Task: estimate the DFT (r2SCAN) result for trigonal RbPbTlBr6 [No. 149] (+1.5% biaxial strain in the (11-20) plane).
Answer: lattice constant a 7.631 Å, unit cell dimension c 7.436 Å, calculated density 4.397 g/cm^3, average nearest-neighbor distance 2.886 Å, minimum distance from Tl to its nearest neighbors 2.774 Å and d_max from Tl to its first coordination shell 2.788 Å

Q: What does DFT (r2SCAN) give for ZnPbSn2P3Sb [P1] (-0.5% biaxial strain in the (100) plane)?
A: The lowest zone-center optical phonon frequency (negative if imaginary) is 55.00 1/cm.

Q: What does DFT (r2SCAN) give for monoclinic RbNa2Sc3Te6 [No. 8]?
A: The calculated smallest valence-to-conduction band gap at the same k-point is 1.589 eV.

Task: estimate the DFT (PBEsol) result for orthorhombic Cs2TlPO4 [No. 44] (remark: doubtful).
Answer: direction-averaged hole mass m_h (harmonic mean) 2.540 m_0

Task: estimate the rVV10 result for monoclinic WSeTe [No. 12] (-3% biaxial strain in the (100) plane, other dimensions held).
Answer: lowest zone-center optical phonon frequency (negative if imaginary) 96.56 1/cm

Task: estimate the r²SCAN+D3(BJ)-ATM result for trigonal CsNaSeF6 [No. 149] (-2% biaxial strain in the (0001) plane).
Answer: mean high-frequency relative permittivity 2.100, long-wavelength refractive index n_∞ averaged over polarisation directions 1.449 and linear birefringence (e-ray index minus o-ray index) 0.000

Q: What does DFT (PBEsol) give for orthorhombic Cd3ZnO4 [No. 65]?
A: The calculated VBM–CBM gap is 0.00 eV.
Experiment gives Cd3ZnO4 (alloy, Fm-3m) an optical gap of 2.8 eV.

Task: estimate the DFT (r2SCAN) result for tetragonal CaAgZnSi2 [No. 119] (-1.5% biaxial strain in the (001) plane).
Answer: lattice constant a 4.127 Å, unit cell dimension c 10.58 Å, calculated density 4.965 g/cm^3, average nearest-neighbor distance 2.571 Å, minimum distance from Ca to its nearest neighbors 3.139 Å and d_max from Ca to its first coordination shell 3.355 Å

Task: estimate the DFT (PBEsol) result for tetragonal V3Mo5 [No. 123].
Answer: average volume per atom 14.4 Å^3/atom

Q: What does M11-L give for cubic BAs (-3% uniaxial strain along [001])?
A: The calculated VBM–CBM gap is 1.06 eV.
Experiment gives unstrained BAs (F-43m) a band gap of 1.8 eV (approximate value).

Task: estimate the hybrid DFT (HSE06) result for tetragonal Cs2WO4 [No. 121].
Answer: calculated VBM–CBM gap 5.61 eV

Q: What does r²SCAN+D3(BJ) give for trigonal HfSn3S4Se4 [No. 156]?
A: The calculated density is 5.495 g/cm^3, the average nearest-neighbor distance is 2.591 Å, the lattice constant a is 7.483 Å, the unit cell dimension c is 6.099 Å and the average distance from the Hf site to its 6 nearest neighbors is 2.632 Å.

Q: What does DFT (PBEsol) give for Na5H4F [C2/m]?
A: The electron effective mass m* is 0.54 m_0.

Q: What does hybrid DFT (HSE06) give for cubic NbPtIr4 [No. 216]?
A: The calculated VBM–CBM gap is 0.00 eV.

Task: estimate the DFT (PBEsol) result for Sr4YSc7O16 [Pm].
Answer: polycrystalline longitudinal elastic wave velocity v_l 7.367 km/s, transverse elastic wave velocity in the polycrystal 4.168 km/s and elastic Debye temperature θ_D 594.4 K

Task: estimate the rVV10 result for Ga7AlS8 [P3m1] (+1% uniaxial strain along [11-20]).
Answer: lowest zone-center optical phonon frequency (negative if imaginary) 15.25 1/cm